Simulation summary

TlCuHfSe$_3$ in Cmcm / a calculation of effective masses (r2SCAN on HSE06's structure, without spin-orbit coupling) / direction-averaged hole mass 0.55 m_e / electron DOS mass 1.25 m_e / lightest principal electron mass 0.24 m_e / effective electron mass m$_n$* in the direction of largest mass 4.51 m_e / vertical energy gap from the conduction band edge to the next band up 0.13 eV / valence-band DOS effective mass 1.31 m_e
Cu2ZrS3 in Pmma / r2SCAN, averaged at 300 K / direction-averaged hole mass 0.50 m_e
TlPbSeCl in P4/mmm / r2SCAN+rVV10, averaged at 300 K / direction-averaged hole mass 0.25 m_e
LiCdBO3 in P-6 / a calculation of effective masses (r2SCAN on HSE06's structure, without spin-orbit coupling) / direction-averaged hole mass 2.18 m_e / electron DOS mass 0.49 m_e / lightest principal electron mass 0.41 m_e / effective electron mass m$_n$* in the direction of largest mass 0.55 m_e / vertical energy gap from the conduction band edge to the next band up 2.47 eV / valence-band DOS effective mass 2.11 m_e
monoclinic Cu$_2$SiS$_3$ in Cc / r2SCAN, averaged at 300 K / direction-averaged hole mass 1.23 m_e
LiAlAs$_2$O$_7$ in C2 / a calculation of effective masses (r2SCAN on HSE06's structure, without spin-orbit coupling) / direction-averaged hole mass 3.32 m_e / electron DOS mass 0.47 m_e / lightest principal electron mass 0.42 m_e / effective electron mass m$_n$* in the direction of largest mass 0.54 m_e / vertical energy gap from the conduction band edge to the next band up 3.08 eV / valence-band DOS effective mass 5.34 m_e
SiAsH in P3m1 / a calculation of effective masses (r2SCAN on HSE06+D3's structure, without spin-orbit coupling) / direction-averaged hole mass 0.64 m_e / electron DOS mass 1.26 m_e / lightest principal electron mass 0.22 m_e / effective electron mass m$_n$* in the direction of largest mass 0.70 m_e / vertical energy gap from the conduction band edge to the next band up 1.92 eV / valence-band DOS effective mass 0.90 m_e
cubic perovskite TlMnCl3 in Pm-3m / r2SCAN+rVV10, averaged at 300 K / direction-averaged hole mass 2.56 m_e
SrO2 in I4/mmm / r2SCAN, averaged at 300 K / direction-averaged hole mass 2.74 m_e
SrZn$_4$O$_5$ in Amm2 / a calculation of effective masses (r2SCAN on HSE06's structure, without spin-orbit coupling) / direction-averaged hole mass 2.06 m_e / electron DOS mass 0.28 m_e / lightest principal electron mass 0.28 m_e / effective electron mass m$_n$* in the direction of largest mass 0.29 m_e / vertical energy gap from the conduction band edge to the next band up 3.36 eV / valence-band DOS effective mass 2.66 m_e
Cd$_2$SnSe$_4$ in I-4 / r2SCAN+rVV10, averaged at 300 K / direction-averaged hole mass 0.68 m_e
K$_2$AgAsCl$_6$ in Fm-3m / r2SCAN, averaged at 300 K / direction-averaged hole mass 0.432 m_e
ZnBeBr$_4$ in I222 / r2SCAN+rVV10, averaged at 300 K / direction-averaged hole mass 1.86 m_e
BiIrTe in R3 / r2SCAN, averaged at 300 K / direction-averaged hole mass 0.32 m_e
Cs$_2$NiO$_2$ in I4/mmm / r2SCAN+rVV10, averaged at 300 K / direction-averaged hole mass 6.54 m_e
AgCuZrS$_3$ in Pmma / a calculation of effective masses (r2SCAN on HSE06's structure, without spin-orbit coupling) / direction-averaged hole mass 0.59 m_e / electron DOS mass 0.48 m_e / lightest principal electron mass 0.33 m_e / effective electron mass m$_n$* in the direction of largest mass 0.93 m_e / vertical energy gap from the conduction band edge to the next band up 0.43 eV / valence-band DOS effective mass 0.89 m_e
PbSnI4 in Pmm2 / a calculation of effective masses (r2SCAN on HSE06+D3's structure, without spin-orbit coupling) / direction-averaged hole mass 0.54 m_e / electron DOS mass 0.75 m_e / lightest principal electron mass 0.08 m_e / effective electron mass m$_n$* in the direction of largest mass 7.42 m_e / vertical energy gap from the conduction band edge to the next band up 0.31 eV / valence-band DOS effective mass 0.89 m_e
LuCuTe$_2$ in P2$_1$/m / r2SCAN+rVV10, averaged at 300 K / direction-averaged hole mass 0.34 m_e
SrMg5SbAs3 in P3m1 / r2SCAN+rVV10, averaged at 300 K / direction-averaged hole mass 0.77 m_e
CaPbBr$_4$ in Fdd2 / r2SCAN, averaged at 300 K / direction-averaged hole mass 2.24 m_e
rubidium dichloroiodate in Pa-3 / r2SCAN+rVV10, averaged at 300 K / direction-averaged hole mass 3.98 m_e
RbCd$_2$SbBr$_2$ in P-4m2 / r2SCAN+rVV10, averaged at 300 K / direction-averaged hole mass 0.43 m_e
2H-molybdenum(IV) selenide / r2SCAN, averaged at 300 K / direction-averaged hole mass 1.05 m_e [experiment: MoSe2 (P63/mmc): hole mass = 0.6 m_e (monolayer, 80 K, micro-ARPES)]
K$_2$AgPdCl$_5$ in P4/mmm / a calculation of effective masses (r2SCAN on HSE06's structure, without spin-orbit coupling) / direction-averaged hole mass 0.62 m_e / electron DOS mass 0.51 m_e / lightest principal electron mass 0.51 m_e / effective electron mass m$_n$* in the direction of largest mass 0.53 m_e / vertical energy gap from the conduction band edge to the next band up 4.25 eV / valence-band DOS effective mass 1.23 m_e